1. rutile (TiO2): PBEsol (remark: of the electrons alone, at long wavelengths) RI 2.81, n_max − n_min 0.252; vs observed: refractive index 2.616 (rutile, at 589 nm, lower of two principal indices), size of the birefringence 0.287 (rutile, mean value)
2. Bi2O2Se (space group I4/mmm, tetragonal): PBE0 (remark: of the electrons alone, at long wavelengths) RI 3.19, n_max − n_min 0.370
3. cubic SrTiO3 (space group Pm-3m, cubic): r2SCAN+D3 (remark: of the electrons alone, at long wavelengths) RI 2.37, n_max − n_min 0.000; vs observed: refractive index 2.2907 (at 1400 nm); SrTiO3 (phase not stated): size of the birefringence 0.0024 (single crystal, fully 18O-substituted, approximate low-temperature maximum, under 1.40 kV/cm along [110], rotating analyzer)
4. LiMgVO4 (space group Cmcm, orthorhombic): r2SCAN+D3 (remark: of the electrons alone, at long wavelengths) RI 1.85, n_max − n_min 0.0222
5. 1T-SnS2: r2SCAN+D3 (remark: of the electrons alone, at long wavelengths) RI 2.59, n_max − n_min 0.459; vs observed: refractive index 2.85 (at 589 nm, middle principal value), size of the birefringence 0.69 (CdI2 type, single crystal, at 690 nm)
6. zinc-blende AlAs (space group F-43m), on the r2SCAN structure: r2SCAN with independent particles and r2SCAN's gap, at 589 nm RI 3.20, n_max − n_min 0.000; vs observed: refractive index 3 (at 827 nm, at about 1.5 eV)
7. ZrSe3 (space group P21/m): RPBE (remark: of the electrons alone, at long wavelengths) RI 2.72, n_max − n_min 1.22
8. Be3Al2Si6O18 (space group P6/mcc, hexagonal): HSE06+D3 (remark: of the electrons alone, at long wavelengths) RI 1.55, n_max − n_min 0.00328; vs observed: refractive index 1.58 (beryl, at 589.3 nm, emerald), size of the birefringence 0.006 (beryl, aquamarine and emerald)
9. paraelectric SbSI, on the r2SCAN+rVV10 structure: r2SCAN+rVV10 with independent particles and G0W0's gap, at 589 nm RI 3.47, n_max − n_min 0.889; vs observed: SbSI (phase not stated): refractive index 3.2 (single crystal, middle principal value, typical value)
10. KTA (KTiO(AsO4)), on the r2SCAN+D4 structure: r²SCAN (remark: of the electrons alone, at long wavelengths) RI 1.88, n_max − n_min 0.118; vs observed: size of the birefringence 0.0863 (at 1064 nm)
11. β-LiGaO2, on the r2SCAN structure: HSE06 (remark: on the structure from r²SCAN, of the electrons alone, at long wavelengths) RI 1.73, n_max − n_min 0.0280; vs observed: refractive index 1.7477 (single crystal, at 500 nm, least principal value)
12. zinc-blende CuBr: BLYP (remark: of the electrons alone, at long wavelengths) RI 2.49, n_max − n_min 0.000; vs observed: refractive index 2.16 (at 535 nm)
13. SrGa2O4 (space group P21/c, monoclinic): r²SCAN (remark: of the electrons alone, at long wavelengths) RI 1.78, n_max − n_min 0.0388
14. Cr2O3 (space group R-3c), on the r2SCAN+U structure: r2SCAN+U with independent particles and HSE06's gap, at 589 nm RI 2.33, n_max − n_min 0.0364; vs observed: refractive index 2.55 (hexagonal)
15. AlN, on the r2SCAN structure: PBEsol (remark: on the structure from r²SCAN, of the electrons alone, at long wavelengths) RI 2.14, n_max − n_min 0.0540; vs observed: refractive index 2.15 (wurtzite, 300 K, infrared)
16. rock-salt LiCl (space group Fm-3m): revPBE (remark: of the electrons alone, at long wavelengths) RI 1.68, n_max − n_min 0.000; vs observed: refractive index 1.662 (NaCl type, at 589 nm, 291 K)
17. tetragonal KN3 (space group I4/mcm, tetragonal): revPBE+D3 (remark: of the electrons alone, at long wavelengths) RI 1.57, n_max − n_min 0.227; vs observed: size of the birefringence 0.14 (at 589 nm, approximate value)
18. CdCr2Se4 spinel, on the r2SCAN structure: r2SCAN with independent particles and r2SCAN's gap (remark: at long wavelengths) RI 3.17, n_max − n_min 0.000; vs observed: refractive index 3.02 (spinel, 298 K)
19. trigonal LiNbO3: BLYP (remark: of the electrons alone, at long wavelengths) RI 2.27, n_max − n_min 0.0664; vs observed: refractive index 2.31 (average index), size of the birefringence 0.09 (single crystal, at 589 nm)
20. rutile MgF2: PBE0 (remark: of the electrons alone, at long wavelengths) RI 1.38, n_max − n_min 0.0122; vs observed: refractive index 1.38 (at 500 nm), size of the birefringence 0.012 (single crystal, at 589.3 nm)
21. rock-salt NaF: r²SCAN (remark: of the electrons alone, at long wavelengths) RI 1.34; vs observed: refractive index 1.3255 (at 589 nm, 293 K)
22. perovskite KZnF3: HSE06+D3 (remark: of the electrons alone, at long wavelengths) RI 1.48, n_max − n_min 0.000; vs observed: refractive index 1.53 (at 589 nm)
23. Ag2Mo2O7 (space group P-1, triclinic): PBE0 (remark: it relaxed far from the starting structure; of the electrons alone, at long wavelengths) RI 2.05, n_max − n_min 0.164
24. wurtzite CdS (space group P63mc), on the r2SCAN+rVV10 structure: r2SCAN+rVV10 with independent particles and G0W0's gap, at 589 nm RI 2.39, n_max − n_min 0.00710; vs observed: refractive index 2.529 (wurtzite), size of the birefringence 0.018 (single crystal, at 650 nm)
25. ilmenite NiTiO3 (space group R-3, rhombohedral): HSE06+D3 (remark: D3 may have made this false; of the electrons alone, at long wavelengths) RI 2.26, n_max − n_min 0.145
26. Ca2AlNbO6 (space group P21/c): HSEsol (remark: of the electrons alone, at long wavelengths) RI 2.00, n_max − n_min 0.0138
27. hexagonal perovskite Ba5Ta4O15: HSE06 (remark: of the electrons alone, at long wavelengths) RI 2.04, n_max − n_min 0.103
28. brucite Mg(OH)2 (space group P-3m1, trigonal): PBE0 (remark: of the electrons alone, at long wavelengths) RI 1.55, n_max − n_min 0.00945; vs observed: refractive index 1.6 (brucite, at 589 nm), size of the birefringence 0.02 (brucite, at 589 nm, uniaxial positive)
29. Cs2W3O9(TeO3) (space group P63): r2SCAN0 (remark: of the electrons alone, at long wavelengths) RI 1.92, n_max − n_min 0.126
30. BiTeI (space group P3m1, trigonal): PBEsol (remark: of the electrons alone, at long wavelengths) RI 3.55, n_max − n_min 0.747
31. chalcopyrite ZnSiAs2 (space group I-42d, tetragonal): HSEsol (remark: of the electrons alone, at long wavelengths) RI 3.21, n_max − n_min 0.0229; vs observed: refractive index 3.1 (experimental value quoted from a compilation)
32. copper metaborate CuB2O4: PBE (remark: of the electrons alone, at long wavelengths) RI 2.24, n_max − n_min 0.186; vs observed: refractive index 1.75 (at 589 nm), size of the birefringence 0.0031 (at 800 nm, 293 K, static birefringence at the 1.55 eV probe energy)